Calculated properties

| crystal | space group | system | theory | remark | calculated bandgap energy [eV] | expt. |
|---|---|---|---|---|---|---|
| CaNi4Si2(101) surface | I4/mcm | 12.7 Å film | r²SCAN | - | 0.00 | - |
| CrGaS3 | Cmc21 | - | rev-vdW-DF2 | - | 0.99 | - |
| Cl6HoNa3(001) surface | P2_1/c | 10.1 Å film | HSE06 | - | 5.57 | - |
| RhSr2Zn(11-20) surface | R3m | 6.5 Å film | HSE12s | - | 0.00 | - |
| CuIn2Se3Cl | Cm | (010) surface, 4.1 Å film | r2SCAN+D3(BJ)-ATM | - | 1.05 | - |
| FH2ORb(010) surface | Pnma | 4.1 Å film | HISS | doubtful: the cells may differ in a second way, such as a distortion that only some of them made, so their differences needn't come from the stated change | 7.51 | - |
| Ac4AsCd4O4P3 | I4mm | - | DD-r2SCANH | - | 2.14 | - |
| Co2GeLaN | Cmcm | - | LDA | - | 0.00 | - |
| O6PtSrTe(11-20) surface | P312 | 5.2 Å film | TM | - | 0.19 | - |
| AgBi2Cu3O6 | P2_1/c | - | HSE06 | doubtful | 0.86 | - |
| O3Te | C2/m | - | evGW0@r2SCAN | - | 5.38 | O3Te (VF3-type rhombohedral (phase I, beta-O3Te), R-3c): band gap = 3.25 eV (powder) |
| Al3N2As | Cmc21 | - | MS2 | - | 2.31 | - |
| Co2Pt | Pnma | (100) surface, 7.7 Å film | PBEsol+DMFT | - | 0.00 | - |
| NbSeTe2 | Pm | - | HSE06+D3(BJ) | - | 0.00 | - |
| Co2Ga2Y(100) surface | P4/nmm | 4.0 Å film | HSE06 | - | 0.00 | - |
| Nb2CuCS2 | P3m1 | (11-20) surface, 5.0 Å film | PBEsol+DMFT | - | 0.00 | - |